DFT results

r2SCAN meta-GGA run on trigonal BaInAlF6 (space group P3m1) finished: atomic volume = 14.5 A^3/atom
r2SCAN meta-GGA run on Ga2HfF6 (space group P42/mnm) finished: atomic volume = 19.0 A^3/atom
r2SCAN meta-GGA run on rhombohedral LuCuO2 (space group R-3m) finished: atomic volume = 14.5 A^3/atom
r2SCAN meta-GGA run on CsP4N7 (space group Pnma) finished: atomic volume = 12.3 A^3/atom
r2SCAN meta-GGA run on monoclinic Cu2ZnSiTeSe3 (space group Cm) finished: atomic volume = 22.4 A^3/atom
r2SCAN+U run on FeTiO3 (space group Cc) finished: atomic volume = 10.5 A^3/atom; vs lab value: FeTiO3 (R-3): volume = 10.53 Å³/atom (diffraction)
r2SCAN+U run on orthorhombic BaNdFe2O5 (space group Pmma) finished: atomic volume = 13.6 A^3/atom; vs lab value: BaNdFe2O5 (P4/mmm): volume = 13.44 Å³/atom (diffraction)
r2SCAN meta-GGA run on HgBeSe2 (space group Pna21) finished: atomic volume = 22.4 A^3/atom
r2SCAN+U+rVV10 run on monoclinic FeCl2 (space group C2/m) finished: atomic volume = 21.6 A^3/atom; vs lab value: FeCl2 (R-3m): volume = 21.91 Å³/atom (diffraction)
r2SCAN meta-GGA run on high-temperature Ba3Y(BO3)3 finished: atomic volume = 14.4 A^3/atom; vs lab value: Ba3Y(BO3)3 (P63cm): volume = 14.03 Å³/atom (diffraction)
r2SCAN meta-GGA run on monoclinic Cu2GaAlSe2S2 (space group C2) finished: atomic volume = 20.0 A^3/atom
r2SCAN meta-GGA run on monoclinic Ba2SnF8 (space group C2/m) finished: atomic volume = 18.4 A^3/atom
r2SCAN meta-GGA run on orthorhombic ScNiP (space group Pnma) finished: atomic volume = 13.8 A^3/atom
r2SCAN+rVV10 run on orthorhombic TlBr (space group Cmcm) finished: atomic volume = 32.7 A^3/atom; vs lab value: TlBr (Pm-3m): volume = 31.52 Å³/atom (diffraction)
r2SCAN+U run on GeMoO4 (space group I41md) finished: atomic volume = 10.4 A^3/atom
r2SCAN meta-GGA run on ThFe2SiC (space group Cmcm) finished: atomic volume = 14.9 A^3/atom
r2SCAN+rVV10 run on TlSbP2S6 (space group P21) finished: atomic volume = 24.2 A^3/atom
r2SCAN meta-GGA run on cubic Ba2HfZrO6 (space group Fm-3m) finished: atomic volume = 14.7 A^3/atom
r2SCAN+rVV10 run on orthorhombic Li(NH3)I (space group Cmc21) finished: atomic volume = 15.8 A^3/atom
r2SCAN meta-GGA run on SrAg2S2 (space group P-3m1) finished: atomic volume = 22.3 A^3/atom
r2SCAN meta-GGA run on monoclinic PrTm3S6 (space group P21/m) finished: atomic volume = 23.0 A^3/atom
r2SCAN meta-GGA run on orthorhombic ZrSnO4 (space group Cmmm) finished: atomic volume = 12.5 A^3/atom
r2SCAN meta-GGA run on cubic Bi12SiO20 (space group I23) finished: atomic volume = 16.6 A^3/atom; vs lab value: volume = 15.63 Å³/atom (diffraction)
r2SCAN+rVV10 run on trigonal InSiS3 (space group P-31m) finished: atomic volume = 21.9 A^3/atom